First-principles data

SevenNet-l3i5 (machine-learned potential) predicts that HfGe2TiO8 (space group C2/m) has a volume of 10.7 Å³ per atom.
DFT (PBEsol) gives TaNbAs2 (space group R-3m) a volume of 17.7 Å³ per atom.
rigid-ion Morse (force field) gives Sr2TiSnO6 (space group P4/mmm) (at 2.5 GPa) a volume of 12.6 Å³ per atom.
PET-OMat-S (machine-learned potential) gives Sc2CaHfO6 (space group R-3) (at 3 GPa) a volume of 13.3 Å³ per atom.
DFT (r2SCAN) predicts that 4H-silicon carbide (-1.5% biaxial strain in the (0001) plane) has a volume of 10.1 Å³ per atom. Experiment gives unstrained SiC (R3m) a volume of 10.33 Å³/atom (diffraction).
DFT (PBE) gives ZrHf2Si2Ge (space group Cmmm) (at 15 GPa) a volume of 16.4 Å³ per atom.
DFT (PBEsol) gives Li2CdPd (space group Fm-3m) a volume of 14.6 Å³ per atom.
PET-OMat-S (machine-learned potential) predicts that inverse Heusler Mn2CoSi (space group F-43m) has a volume of 11.1 Å³ per atom.
MACE-MPA-0 (machine-learned potential) gives GaAlO3 (space group R3c) (+1.6% uniaxial strain along [0001]) a volume of 9.4 Å³ per atom.
DFT (PBEsol) gives CaCu5-type YCu5 (-1.5% biaxial strain in the (0001) plane) a volume of 14.2 Å³ per atom. Measurements on unstrained YCu5 (P6/mmm) find a volume of 14.81 Å³/atom (diffraction).
DFT (PBEsol) gives SrBa2F6 (space group P-3m1) a volume of 18.1 Å³ per atom.
PET-OMAD-S+D3(BJ) (machine-learned potential) gives CsKNiF6 (space group F-43m) a volume of 16.6 Å³ per atom.
PET-MAD-S 1.6 (machine-learned potential) predicts that beta-mercury (remark: doubtful: it relaxed to a cell whose proportions differ from the given one's by over 8%) has a volume of 27.0 Å³ per atom. In experiments on Hg (P21/c), the volume is 45.13 Å³/atom (diffraction).
PET-OMat-S (machine-learned potential) predicts that BaPbHf2O6 (space group P4/mmm) (at 5 GPa) has a volume of 14.2 Å³ per atom.
PBE+rVV10L gives SbSe (space group P63/mmc) a volume of 25.5 Å³ per atom.
rev-vdW-DF2 gives WMoTe4 (space group P-6m2) a volume of 25.6 Å³ per atom.